According to DFT-PBE, rhombohedral lithium bismuth niobium oxide (Li2BiNbO6) (R3) has a minimum optical phonon frequency ω_min at the Γ point (imaginary modes negative) of 143.9 cm⁻¹. At the DFT-PBEsol level, cadmoselite (cadmium selenide) shows a minimum optical phonon frequency ω_min at the Γ point (imaginary modes negative) of 32.98 cm⁻¹. At the MACE-MPA-0 (machine-learned potential) level, zinc-blende ZnSe (under biaxial strain of -1.5% in the (001) plane) shows a minimum optical phonon frequency ω_min at the Γ point (imaginary modes negative) of 194.1 cm⁻¹. At the PET-MAD-S 1.6 (machine-learned potential) level, cubic Li-Mg-Sn compound Li2MgSn (Fm-3m) (cell parameters taken from Li2MgPb) shows a minimum optical phonon frequency ω_min at the Γ point (imaginary modes negative) of 120.1 cm⁻¹. According to PBEsol+D3, trigonal InGaPAs (P3m1) (under biaxial strain of -2.4% in the (0001) plane) has a minimum optical phonon frequency ω_min at the Γ point (imaginary modes negative) of 40.67 cm⁻¹. At the MACE-MPA-0 (machine-learned potential) level, monoclinic Mg4ZrSiO8 (C2/m) shows a minimum optical phonon frequency ω_min at the Γ point (imaginary modes negative) of 108.1 cm⁻¹. According to DFT-PBEsol, rhombohedral ordered AlAs0.5Sb0.5 (R3m) (ε_[11-20] = -2%, uniaxial) has a minimum optical phonon frequency ω_min at the Γ point (imaginary modes negative) of 54.38 cm⁻¹. According to DFT-PBEsol, tetragonal ordered Sn0.25Si0.75 (P-4m2) (+2% biaxial strain in (110), no Poisson relaxation) has a minimum optical phonon frequency ω_min at the Γ point (imaginary modes negative) of 97.01 cm⁻¹. According to DFT-PBEsol, trigonal Sr3In3Si2TaO14 (P321) has a minimum optical phonon frequency ω_min at the Γ point (imaginary modes negative) of -88.65 cm⁻¹. At the PET-MAD-S 1.6 (machine-learned potential) level, rhombohedral B5NP2As2 (R3m) shows a minimum optical phonon frequency ω_min at the Γ point (imaginary modes negative) of 117.6 cm⁻¹. At the PET-OMAD-S (machine-learned potential) level, cubic calcium hexaboride (CaB6) (Pm-3m) shows a minimum optical phonon frequency ω_min at the Γ point (imaginary modes negative) of 113.0 cm⁻¹. According to DFT-PBEsol, orthorhombic calcium zirconium titanium oxide (Ca2ZrTiO6) (Amm2) has a minimum optical phonon frequency ω_min at the Γ point (imaginary modes negative) of -58.01 cm⁻¹ and a mean high-frequency relative permittivity of 4.743. At the MACE-MPA-0 (machine-learned potential) level, CsGaRe2O6 (P4/mmm) shows a minimum optical phonon frequency ω_min at the Γ point (imaginary modes negative) of 83.86 cm⁻¹. At the DFT-PBEsol level, hcp zirconium shows a minimum optical phonon frequency ω_min at the Γ point (imaginary modes negative) of 62.81 cm⁻¹. At the PET-OMAD-S (machine-learned potential) level, HfTi2V3N6 (C2/m) shows a minimum optical phonon frequency ω_min at the Γ point (imaginary modes negative) of -113.1 cm⁻¹. At the DFT-r2SCAN level, tetragonal thorium germanate (ThGeO4) (I41/amd) (ε_[100] = -3%, uniaxial) shows a minimum optical phonon frequency ω_min at the Γ point (imaginary modes negative) of 84.10 cm⁻¹, a mean high-frequency relative permittivity of 3.737 and a long-wavelength refractive index n_∞ averaged over polarisation directions of 1.933. Experiment gives unstrained ThGeO4 (I41/amd) a refractive index of 1.954 (at 589 nm, along c, polarizing microscope). At the PET-OMAD-S (machine-learned potential) level, orthorhombic Ga3PAs2 (Imm2) shows a minimum optical phonon frequency ω_min at the Γ point (imaginary modes negative) of 71.57 cm⁻¹. At the SevenNet-l3i5 (machine-learned potential) level, Pt2Si (Fm-3m) shows a minimum optical phonon frequency ω_min at the Γ point (imaginary modes negative) of 127.4 cm⁻¹. At the DFT-PBEsol level, tetragonal ordered In0.5Ga0.5Te (P4/mmm) shows a minimum optical phonon frequency ω_min at the Γ point (imaginary modes negative) of 35.37 cm⁻¹. According to DFT (LDA), WS2 (P63/mmc) has a minimum optical phonon frequency ω_min at the Γ point (imaginary modes negative) of 34.82 cm⁻¹. At the DFT-PBEsol level, In5As3Sb2 (I-4m2) shows a minimum optical phonon frequency ω_min at the Γ point (imaginary modes negative) of 30.29 cm⁻¹. At the DFT (LDA) level, trigonal platinum bismuth telluride (Pt2Bi2Te5) (P-3m1) shows a minimum optical phonon frequency ω_min at the Γ point (imaginary modes negative) of 30.79 cm⁻¹. According to MACE-MPA-0 (machine-learned potential), monoclinic Ga6AsSb5 (Cm) has a minimum optical phonon frequency ω_min at the Γ point (imaginary modes negative) of 45.87 cm⁻¹. At the EAM (force field) level, NiAg3 (Cmmm) shows a minimum optical phonon frequency ω_min at the Γ point (imaginary modes negative) of 58.10 cm⁻¹.